Computed values

Ba2NbF8 in Pnma / HSE06 / calculated smallest direct gap: 3.49 eV / calculated band gap including spin-orbit coupling: 3.42 eV
GePtS in Pca21 / HSE06 / calculated smallest direct gap: 1.96 eV
BiS6Sc3 in P21/m / HSE06 / calculated smallest direct gap: 2.45 eV / calculated band gap including spin-orbit coupling: 2.00 eV
As6Ga2Sr5 in Pbam / HSE06 / calculated smallest direct gap: 0.53 eV / calculated band gap including spin-orbit coupling: 0.52 eV
MgGa2SiN4 in Pmn21 / HSE06 / calculated smallest direct gap: 4.53 eV / calculated band gap including spin-orbit coupling: 4.45 eV
In2O7Ti2 in C2/m / HSE06 / calculated smallest direct gap: 4.88 eV / crystallographic density Dx: 4.84 g/cm^3 / energy above the convex hull of competing phases: 16 meV per atom
ordered Mg0.5Hg0.5SnP2 in I-4 / HSE06 / calculated smallest direct gap: 1.36 eV / calculated band gap including spin-orbit coupling: 1.33 eV
CaF6Ni in R-3 / HSE06 / calculated smallest direct gap: 4.46 eV
CsF4Zn in C2/c / HSE06 / calculated smallest direct gap: 1.85 eV
CuInSiTe4 in I-4 / HSE06+D3 / calculated smallest direct gap: 1.97 eV / calculated band gap including spin-orbit coupling: 1.43 eV / crystallographic density Dx: 5.76 g/cm^3 / energy above the convex hull of competing phases: 21 meV per atom
Sr2P2O7 in P-1 / HSE06 / calculated smallest direct gap: 7.05 eV / crystallographic density Dx: 3.81 g/cm^3 / energy above the convex hull of competing phases: 7 meV per atom [observed: Sr2P2O7 (α, Pna21): density = 3.65 g/cm³ (X-ray)]
Br5Cs2NbSe in I4mm / HSE06+D3 / calculated smallest direct gap: 2.26 eV / calculated band gap including spin-orbit coupling: 2.11 eV / crystallographic density Dx: 4.73 g/cm^3 / energy above the convex hull of competing phases: 29 meV per atom
CaS4SnZn in Fdd2 / HSE06 / calculated smallest direct gap: 3.28 eV / calculated band gap including spin-orbit coupling: 3.23 eV
O4Sb2Zn in P42/mbc / HSE06 / calculated smallest direct gap: 3.66 eV / calculated band gap including spin-orbit coupling: 3.62 eV
Bi2Ca4O in I4/mmm / HSE06 / calculated smallest direct gap: 1.73 eV
2H-CuO2Sc in P63/mmc / HSE06 / calculated smallest direct gap: 3.74 eV [observed: CuO2Sc (3-layer polytype, R-3m): optical gap = 3.88 eV (powder, UV-vis absorption spectra)]